Within HSE06, SrHI$_{3}$O$_{9}$ (P2$_{1}$/c, monoclinic) (on the r2SCAN structure) is found to have a computed least direct gap of 4.59 eV.
In experiments on SbSI (Pnma), the smallest direct gap is 1.88 eV (paraelectric, along c, 298 K, E parallel to c, absorption edge). Within G₀W₀@PBE, paraelectric antimony sulfoiodide (on the r2SCAN+rVV10 structure) is found to have a computed least direct gap of 2.42 eV.
Within HSE06, marcasite-type ruthenium diphosphide (on the r2SCAN structure) is found to have a computed least direct gap of 1.78 eV.
samarium aluminate perovskite was studied in r2SCANh (remark: 4f levels left out), where its computed least direct gap equals 6.04 eV.
Experiment gives BeTe (F-43m) a smallest direct gap of 4.2 eV. Within HSE06, corrected for spin-orbit coupling, BeTe (F-43m) is found to have a computed least direct gap of 4.11 eV.
Within r2SCANh, rhombohedral perovskite praseodymium aluminate (remark: 4f levels left out) is found to have a computed least direct gap of 5.36 eV.
Experiment gives Cu2MgSiS4 (Pmn21) a band gap of 3.2 eV (orthorhombic). Within HISS, Cu$_{2}$MgSiS$_{4}$ (Pmn2$_{1}$, orthorhombic) (on the r2SCAN structure) is found to have a computed least direct gap of 3.68 eV.
Experimentally, KNiF3 (Pm-3m) has a band gap of 6.2 eV (cubic perovskite, approximate value). perovskite potassium nickel trifluoride was studied in B3LYP, where its computed least direct gap equals 5.87 eV.
Within PBE0, cubic perovskite potassium niobate is found to have a computed least direct gap of 4.28 eV.
Within r2SCANh, chromium(III) sulfate (Cr$_{2}$(SO$_{4}$)$_{3}$) (R-3, rhombohedral) is found to have a computed least direct gap of 4.38 eV.
Within LC-ωPBE, LuCd4O(BO3)3 (Cm) (on the r2SCAN structure) is found to have a computed least direct gap of 9.45 eV.
alpha-KNO3 (Pnma) was studied in BLYP, where its computed least direct gap equals 2.96 eV.
As measured, K2Ti6O13 (C2/m) has a band gap of 3.5 eV (powder). jeppeite (K2Ti6O13) (C2/m) (on the r2SCAN structure) was studied in HISS, where its computed least direct gap equals 5.31 eV.
zircon-type scandium phosphate was studied in HSE06+D3, where its computed least direct gap equals 7.14 eV.
Experiment gives InSb2Se4Br (C2/m) a band gap of 1.35 eV (UV-vis diffuse reflectance). InSb$_{2}$Se$_{4}$Br (C2/m, monoclinic) (on the r2SCAN+rVV10 structure) was studied in G₀W₀@r2SCAN, where its computed least direct gap equals 1.80 eV.
Within r2SCAN0, orthorhombic dicalcium germanide is found to have a computed least direct gap of 1.53 eV.
inverse spinel NiFe2O4 (Imma) was studied in r2SCAN+D3 (remark: D3 may have made this false), where its computed least direct gap equals 0.92 eV.
Measurements on Rb(H2SeO3)(HSeO3) (P212121) find an optical gap of 4.84 eV (single crystal, 293 K, optical absorption edge). Within PBE0, Rb(H$_{2}$SeO$_{3}$)(HSeO$_{3}$) (P2$_{1}$2$_{1}$2$_{1}$, orthorhombic) is found to have a computed least direct gap of 6.60 eV.
In the lab, Y2S3 (P21/m) shows a band gap of 2.58 eV (monoclinic). δ-yttrium sulfide was studied in PBEsol, where its computed least direct gap equals 1.31 eV.
In the lab, BaMoO4 (I41/a) shows an optical gap of 4.3 eV (scheelite, powder, solid-state synthesis at 900 C, crystallite size 154 nm, UV-Vis absorption). Within CAM-B3LYP, scheelite-type barium molybdate (on the r2SCAN structure) is found to have a computed least direct gap of 8.79 eV.
Experimentally, AgBiP2Se6 (R-3) has a smallest direct gap of 1.67 eV (at 20 K, by thermoreflectance, on a thin flake). AgBiP2Se6 (R-3) was studied in optB88-vdW, where its computed least direct gap equals 1.15 eV.
Within B3LYP, Na$_{3}$WO$_{4}$Cl (P4/nmm, tetragonal) is found to have a computed least direct gap of 6.51 eV.
Experiment gives CaTaO2N (perovskite, Pnma) a band gap of 2.4 eV. Within LAK, calcium tantalum oxynitride (CaTaO$_{2}$N) (Pmc2$_{1}$, orthorhombic) (on the r2SCAN structure) is found to have a computed least direct gap of 2.30 eV.
arsenic triiodide (AsI$_{3}$) (R-3, rhombohedral) was studied in r2SCAN, corrected for spin-orbit coupling, where its computed least direct gap equals 2.34 eV.
Within HSE06+D3, CsBiGeS$_{4}$ (P2$_{1}$/c, monoclinic) is found to have a computed least direct gap of 2.73 eV.
When Li2IrO3 (C2/m) is measured, the band gap is 0.34 eV (optical conductivity onset). alpha-lithium iridate (C2/m, monoclinic) was studied in HSE06+D3, where its computed least direct gap equals 1.23 eV.
Experiment gives Cs5P5Se12 (P-4) an optical gap of 2.17 eV (approximate, absorption edge). Cs5P5Se12 (P-4) (on the r2SCAN+rVV10 structure) was studied in LC-ωPBE, where its computed least direct gap equals 6.88 eV.
Within LAK, palladium iodate (Pd(IO$_{3}$)$_{2}$) (Pbca, orthorhombic) (on the r2SCAN+rVV10 structure) is found to have a computed least direct gap of 1.74 eV.
Within r2SCANh, chromium(II) chloride (CrCl$_{2}$) (Pnnm, orthorhombic) is found to have a computed least direct gap of 2.88 eV.
HgF (I4/mmm) was studied in optB88-vdW, where its computed least direct gap equals 2.41 eV.
Experimentally, AlP (F-43m) has a smallest direct gap of 3.62 eV (zincblende, 298 K). Within G₀W₀@PBE, zinc blende aluminum phosphide (on the r2SCAN structure) is found to have a computed least direct gap of 4.16 eV.
In experiments on Li2CdGeS4 (Pmn21), the optical gap is 3.1 eV (at an unstated temperature, by diffuse reflectance). Within DD-RSH-CAM with spin-orbit coupling, Li$_{2}$CdGeS$_{4}$ (Pmn2$_{1}$, orthorhombic) (on the r2SCAN structure) is found to have a computed least direct gap of 4.31 eV.